Computed values

PET-OMat-S (machine-learned potential) run on AgCo₈ [I4/mmm] finished: volume = 12 Å3/atom
r²SCAN run on In [I4/mmm] finished: volume = 26 Å3/atom; vs expt.: volume = 26.14 Å³/atom (diffraction)
HSE03 run on Au₆NiBi [P4/mmm] finished: volume = 18 Å3/atom
GGA-PBEsol run on Cd₅MgS₃Se₃ [P3m1] finished: volume = 26 Å3/atom
SevenNet-0+D3(BJ) (machine-learned potential) run on MgSn₃O₄ [I4mm] finished: volume = 18 Å3/atom
PBEsol0 run on SiSe₂ [P6₃22] finished: volume = 33 Å3/atom; vs expt.: SiSe2 (Ibam): volume = 28.25 Å³/atom (diffraction)
rSCAN run on fcc Ti finished: volume = 17 Å3/atom; vs expt.: Ti (P63/mmc): volume = 17.66 Å³/atom (diffraction)
r²SCAN run on HfZr₂Si₂ [P3m1] finished: volume = 22 Å3/atom
vdW-DF2 run on LaZrPt₂Ge₂ [P-3m1] finished: volume = 22 Å3/atom
PET-OMat-S (machine-learned potential) run on Ni₃Cu₃Ga₂ [Pmmm], +3% biaxial strain in the (010) plane finished: volume = 12 Å3/atom
r²SCAN run on ordered Sn₀.₅Ge₀.₁₈₇₅Si₀.₃₁₂₅ [Pm] finished: volume = 28 Å3/atom
OFR2 run on Ti5V2 [R-3m] finished: volume = 16 Å3/atom
HSE run on AuCuZn₄ [C2/m] finished: volume = 15 Å3/atom
rSCAN run on SrAl₂SnO₆ [P4/mmm] finished: volume = 10 Å3/atom
r²SCAN run on α-NbPt₃ finished: volume = 16 Å3/atom; vs expt.: NbPt3 (P21/m): volume = 15.35 Å³/atom (diffraction)
r²SCAN run on WMo2IrO8 [P2/m] finished: volume = 11 Å3/atom
GGA-PBEsol run on Ca₂Ga₂O₅ [Ima2], +1% biaxial strain in the (001) plane finished: volume = 12 Å3/atom
WC run on 3C-SiC [F-43m] finished: volume = 11 Å3/atom; vs expt.: volume = 10.35 Å³/atom (diffraction)
GGA-PBEsol run on CaCuFeGe2 [I-4m2], +2.4% biaxial strain in the (001) plane (remark: not the ground state) finished: volume = 17 Å3/atom
r²SCANh run on Ca₂Se₃ [P-1] finished: volume = 26 Å3/atom
PET-OMat-S (machine-learned potential) run on MnFe₅Co₂ [I4/mmm] finished: volume = 11 Å3/atom
GGA-PBEsol run on La₃In₄Ge₂ [C2/m], +1.5% biaxial strain in the (001) plane finished: volume = 27 Å3/atom
r²SCAN run on Ru₇Rh [P-6m2] finished: volume = 14 Å3/atom
r²SCAN run on Ba₃Ta₂CrO₉ [P-3m1], +1% uniaxial strain along [0001] finished: volume = 13 Å3/atom